Computed values

We ran r2SCAN+U on Ni3Mo2O8(SeO3) in P-1, No. 2 and found that its volume is 11.8 Å³/atom. When Ni3Mo2O8(SeO3) (P-1) is measured, the volume is 11.78 Å³/atom (293 K, diffraction).
We ran r2SCAN on La4IrO7 in C2/m, No. 12 and found that its volume is 15.5 Å³/atom.
When MgB in R-3m, No. 166 is calculated with r2SCAN+rVV10, the volume is 12.6 Å³/atom.
We ran r2SCAN on Ba3GeO5 in P-43m, No. 215 and found that its volume is 19.2 Å³/atom.
We ran r2SCAN on AgAuF6 in R-3, No. 148 and found that its volume is 16.9 Å³/atom.
We ran r2SCAN on β-BaZr(PO4)2 and found that its volume is 15.2 Å³/atom.
We ran r2SCAN+rVV10 on 6H-CdI2 in P3m1 and found that its volume is 35.9 Å³/atom. As measured, CdI2 (R-3m) has a volume of 35.47 Å³/atom (diffraction).
We ran r2SCAN+U on Mg3MnO4 in I4/mmm, No. 139 and found that its volume is 9.8 Å³/atom.
We ran r2SCAN on Sc3Hf5N8 in R-3m, No. 166 and found that its volume is 11.5 Å³/atom.
When Tb2SnS5 in Pbam is calculated with r2SCAN, the volume is 21.0 Å³/atom. In experiments on it, the volume is 20.64 Å³/atom (293 K, diffraction).
We ran r2SCAN on LiMgAlH6 in P321, No. 150 and found that its volume is 8.8 Å³/atom.
When (NH4)2NaInF6 in Fm-3m, No. 225 is calculated with r2SCAN, the volume is 8.8 Å³/atom.
We ran r2SCAN+U on FeIn(BO3)2 in R-3, No. 148 and found that its volume is 9.7 Å³/atom.
We ran r2SCAN on AgAlSiS4 in I-4, No. 82 and found that its volume is 22.1 Å³/atom.
When Y2ZrN3 in P-3m1 is calculated with r2SCAN, the volume is 13.6 Å³/atom.
When CsVS2 in C2/c is calculated with r2SCAN+rVV10, the volume is 29.2 Å³/atom.
When InTe in R-3m is calculated with r2SCAN+rVV10, the volume is 35.9 Å³/atom. Experimentally, InTe (Fm-3m) has a volume of 29.22 Å³/atom (diffraction).
When Na5ReO6 in C2/m is calculated with r2SCAN, the volume is 11.8 Å³/atom. Experiment gives it a volume of 10.83 Å³/atom (diffraction).
When Cs2AgNbS4 in Fddd, No. 70 is calculated with r2SCAN+rVV10, the volume is 31.7 Å³/atom. Experiment gives it a volume of 32.21 Å³/atom (diffraction).
We ran r2SCAN+rVV10 on Hg4Te3S in P-4m2, No. 115 and found that its volume is 32.3 Å³/atom.
When MgGa2Se2S2 in R-3m is calculated with r2SCAN+rVV10, the volume is 22.5 Å³/atom.
We ran r2SCAN+U on YMnTeO6 in C2/c, No. 15 and found that its volume is 12.4 Å³/atom.
When FeAs2O6 in C2/m is calculated with r2SCAN+U, the volume is 10.2 Å³/atom.
We ran r2SCAN on MoSBr in F-43m, No. 216 and found that its volume is 21.0 Å³/atom.
We ran r2SCAN on Ca3La3(BO3)5 in P6_3mc, No. 186 and found that its volume is 11.8 Å³/atom. Experimentally, Ca3La3(BO3)5 (P63mc) has a volume of 11.81 Å³/atom (293 K, diffraction).
We ran r2SCAN on GaAlO2 in R-3m, No. 166 and found that its volume is 10.3 Å³/atom.
When Ca2HfO4 in Pbam is calculated with r2SCAN, the volume is 13.1 Å³/atom.
We ran r2SCAN+U on Ba2CrMoO6 in I4/mmm, No. 139 and found that its volume is 12.9 Å³/atom.
When Ti4GaN2 in Cmcm, No. 63 is calculated with r2SCAN, the volume is 12.3 Å³/atom.
When Sr2TmTaO6 in P2_1/c, No. 14 is calculated with r2SCAN, the volume is 13.8 Å³/atom. In the lab, it shows a volume of 13.90 Å³/atom (diffraction).
We ran r2SCAN+rVV10 on SrAs in P-62m, No. 189 and found that its volume is 30.5 Å³/atom.
When AgHfO(AsO4) in C2/c, No. 15 is calculated with r2SCAN, the volume is 13.8 Å³/atom.